Computed values

AgAs2GaK2 in Ibam by r2SCAN+rVV10 -> mean atomic volume 24.9 A^3/atom
F5FeIn in C2/c by r2SCAN+U -> mean atomic volume 13.9 A^3/atom
1T-GeS2 in P-3m1 by HSE06+D3 -> total magnetic moment per atom 0.00 Bohr magnetons per atom
IrO6RbTa (010) in Imm2 by DFT (r2SCAN) (remark: perhaps lowered by a distortion) -> surface formation energy 1.06 J/m²
Ag2Li2Pd in P4/mmm by DFT (r2SCAN) -> electrical resistivity due to phonon scattering at room temperature in the direction of highest conductivity, calculated with r²SCAN 4.49 μΩ·cm
Mg2GeO4 in Imma by DFT (r2SCAN) -> shear modulus 84 GPa, modulus of elasticity 214 GPa; vs expt.: Mg2GeO4 (spinel, Fd-3m): shear modulus = 110 GPa (single crystal, 298 K)
HgCdAs2P2 in C222 by r2SCAN+rVV10 -> mass per unit volume 6.26 g cm⁻³, energy relative to competing phases 36 meV/atom, cohesive energy 2.60 eV/atom
AuInSn2Te8Zn2 in P-4, temperature: 300 by DFT (r2SCAN) -> phonon thermal conductivity along the c axis at room temperature from r2SCAN Boltzmann transport calculations 0.73 W/m-K
ZrAuAl in F-43m, temperature: 900, bands: hse06, carriers: holes, doping: 19 by AMSET without the carriers' screening of phonons (r2SCAN's bands fitted to HSE06's, with spin-orbit coupling) -> hole mobility at 900 K (AMSET) 43 cm2/V·s, AMSET-calculated p-type mobility at 900 K along the axis with the second-highest mobility 43 cm2/V·s, fraction of hole scattering due to polar phonons in the pure crystal at 900 K 67 %, polar optical phonon scattering rate of holes in the pure crystal at 900 K 31.5 per ps, hole drift mobility μ computed using AMSET at a carrier density of 10¹⁹ cm⁻³ and 900 K 35 cm2/V·s, p-type conductivity at p = 10¹⁹ cm⁻³ and 900 K (AMSET) 61 S/cm
Ir2MgSn2 in P-3m1 by DFT (r2SCAN) -> mass per unit volume 11.41 g cm⁻³, cohesive energy 4.82 eV/atom, N(EF) 0.375 per eV per atom
HfMoNb4 in P-3m1 by DFT (r2SCAN) -> formation energy 0.04 eV/atom
LiMgHfB6 in P-6m2 by phonons alone in r2SCAN, at 300 K -> electronic mean free path ℓ at room temperature calculated with r²SCAN 15.0 nm
BaCeO3 in Pnma by r2SCAN, at 300 K with vibrations -> vibrationally corrected r²SCAN volume at room temperature 17.33 A^3/atom; vs expt.: volume = 16.92 Å³/atom (diffraction)
MgMnO3 in R-3 by r2SCAN+U -> phonon mean free path at 50% cumulative lattice thermal conductivity at room temperature (BTE, r2SCAN+U) 59.3 nm, relative weight of four-phonon processes in the scattering of heat-conducting phonons at room temperature (r2SCAN+U Boltzmann transport) 3.8 %, increase in κL for isotopically pure versus natural material at room temperature in r2SCAN+U 1.4 %
Ag2GeLi in Fm-3m by DFT (PBEsol) -> formation energy -0.18 eV/atom
B2NiO6Zr in R-3, temperature: 300 by DFT (r2SCAN) (remark: without scattering by spins) -> phonon thermal conductivity κph in the direction where it is highest, from the Boltzmann equation with r2SCAN at room temperature 9.44 W/m-K, isotropic average of the lattice thermal conductivity tensor at room temperature without isotopic disorder (phonon Boltzmann equation, r2SCAN meta-GGA) 9.33 W/m-K, lattice contribution to the thermal conductivity along a at room temperature (Boltzmann transport, r2SCAN functional) 9.44 W/m-K, lattice contribution to the thermal conductivity along b at room temperature (Boltzmann transport, r2SCAN meta-GGA) 9.44 W/m-K, phonon thermal conductivity along the c axis at room temperature from r2SCAN Boltzmann transport calculations 8.29 W/m-K
O9Pb3Sb4 in R3, temperature: 300 by Boltzmann equation in r2SCAN -> Tr(κL)/3 at room temperature from DFT (r2SCAN) and the Boltzmann transport equation 0.46 W/m-K, minimum over directions of the lattice thermal conductivity κl at room temperature from r2SCAN Boltzmann transport 0.43 W/m-K, κph anisotropy ratio (max/min, 300 K, r2SCAN-BTE) 1.17, mean ratio of phonon line width to phonon frequency at room temperature (DFT-BTE, r2SCAN) 7.09 %, off-diagonal share of the lattice thermal conductivity at room temperature from r2SCAN Boltzmann transport 53.62 %
ZnIn2As2Br2 in Pmn21, (010) surface by DFT (r2SCAN) -> surface formation energy 0.03 J/m²
FeCo3 in P63/mmc by DFT (r2SCAN) -> mass per unit volume 8.74 g cm⁻³, energy relative to competing phases 173 meV/atom, cohesive energy 4.63 eV/atom, N(EF) 1.17 per eV per atom
AsHgKNaSbSr in Pmc21 by DFT (r2SCAN) -> total magnetic moment per atom 0.00 Bohr magnetons per atom
MgNiZn in Cmcm by DFT (r2SCAN) -> mean linear thermal expansion coefficient at room temperature within the full quasi-harmonic approximation (r2SCAN) 20.5 ppm/K, r²SCAN fraction of the positive part of CTE(300 K) compensated by modes with γi < 0 0.00 %
N4NbTi4 in Cm by DFT (r2SCAN) -> formation energy -1.68 eV/atom
GaO6Sb3 in P21/c by r2SCAN+rVV10 -> formation energy -1.59 eV/atom
Be6O12Si5 in I-43m by DFT (PBEsol) -> shear modulus 93 GPa, modulus of elasticity 236 GPa
Cu2O3 in Fdd2 by r2SCAN+U -> mean atomic volume 9.9 A^3/atom
MgTaNb2O3 in P4/mmm by r2SCAN, intrinsic part, bands filled at 300 K (remark: without its moments) -> σSH (r2SCAN) -190 ħ/e S/cm, σSH (r2SCAN, spin ∥ spin current) 103 ħ/e S/cm
Cs2RbGaOS2 in P21/c by DFT (r2SCAN) -> mass per unit volume 3.92 g cm⁻³, energy relative to competing phases 3 meV/atom, cohesive energy 3.46 eV/atom
MnN2Si in Pna21 by DFT (r2SCAN) (remark: without LO-TO splitting) -> maximum zone-center phonon frequency (no LO-TO splitting) 945 1/cm
Li5AsO5 in C2/m by DFT (r2SCAN) -> bulk modulus B0 106 GPa
CuO2Yb in R-3m by r2SCAN+U -> energy relative to competing phases 8 meV/atom
Bi2HgTe4 in R-3m by r2SCAN+D4 -> total magnetic moment per atom 0.00 Bohr magnetons per atom
Ag4AuSr (21-30) in P-6m2 by DFT (PBEsol) -> surface formation energy 0.96 J/m²